Q: What does GGA-PBE give for a sheet of Bi2Te2S (+1% biaxial strain in its plane)?
A: The computed band gap is 0.89 eV.

Q: What does MS2 give for NbP in P-6m2 (-1.5% biaxial strain in the (0001) plane)?
A: The computed band gap is 0.00 eV.
Measurements on unstrained NbP (I41md) find a band gap of 0 eV (a metal, no gap).